DFT results

Q: What does DFT-PBEsol give for FeRu3Si4 (Im-3m) (remark: doubtful: the average over energy may be far from the value at the Fermi level itself, and can even change the other way)?
A: The near-Fermi-level density of states (DOS, window half-width ≈ 0.4 eV) is 0.242 states/eV per atom.

Task: estimate the BLYP result for cubic copper(II) sulfide (CuS) (Fm3̄m, cubic).
Answer: near-Fermi-level density of states (DOS, window half-width ≈ 0.4 eV) 0.607 states/eV per atom and highest zone-center phonon frequency of the computed cell 259.7 cm^-1

Task: estimate the DFT-r2SCAN result for W2AlC (Cm).
Answer: near-Fermi-level density of states (DOS, window half-width ≈ 0.4 eV) 0.589 states/eV per atom and highest zone-center phonon frequency of the computed cell 713.8 cm^-1

Task: estimate the DFT (LDA) result for trigonal SnPbS₂ (P3̄m1, trigonal).
Answer: near-Fermi-level density of states (DOS, window half-width ≈ 0.4 eV) 0.160 states/eV per atom

Task: estimate the DFT-HSE06 result for tetragonal TaVCu₆Zn₄ (I4/mmm, tetragonal).
Answer: near-Fermi-level density of states (DOS, window half-width ≈ 0.4 eV) 0.353 states/eV per atom

Q: What does r²SCAN+SOC give for tetragonal Sr₄Ir₄TlCdSi₂ (I4mm, tetragonal)?
A: The near-Fermi-level density of states (DOS, window half-width ≈ 0.4 eV) is 0.387 states/eV per atom.

Q: What does DFT (LDA) give for trigonal HfMo₃S₅Te₃ (P3m1, trigonal)?
A: The near-Fermi-level density of states (DOS, window half-width ≈ 0.4 eV) is 0.294 states/eV per atom and the largest local magnetic moment (spin contribution) is 0.001 Bohr magnetons.

Q: What does DFT-PBEsol give for monoclinic Ca₃Cd₆BiSb₂ (C2/m, monoclinic) (remark: doubtful)?
A: The near-Fermi-level density of states (DOS, window half-width ≈ 0.4 eV) is 0.350 states/eV per atom.

Task: estimate the r²SCAN+SOC result for tetragonal SrRu₂GeP (I4mm, tetragonal).
Answer: near-Fermi-level density of states (DOS, window half-width ≈ 0.4 eV) 0.438 states/eV per atom

Task: estimate the DFT-PBEsol result for BaSrRu4P4 (Cmmm).
Answer: near-Fermi-level density of states (DOS, window half-width ≈ 0.4 eV) 0.355 states/eV per atom, modulus of rigidity (Hill average) 56.32 GPa, E_VRH 141.8 GPa, highest zone-center phonon frequency of the computed cell 405.1 cm^-1, ΔE_mix vs. I4/mmm BaRu₂P₂ and I4/mmm SrRu₂P₂ 10.94 meV atom⁻¹ and Poisson's ratio (Voigt–Reuss–Hill average) 0.259

Task: estimate the BEEF-vdW result for orthorhombic MoRuIrSi₃ (Pmm2, orthorhombic).
Answer: near-Fermi-level density of states (DOS, window half-width ≈ 0.4 eV) 0.484 states/eV per atom

Task: estimate the WC result for MnGa4 (Im-3m) (at 8 GPa).
Answer: near-Fermi-level density of states (DOS, window half-width ≈ 0.4 eV) 0.415 states/eV per atom and largest local magnetic moment (spin contribution) 0.881 Bohr magnetons
Experiment gives MnGa4 (Im-3m) an ordered moment of 0.8 μB (for Mn, at 1.5 K, by neutron powder diffraction, on a polycrystal).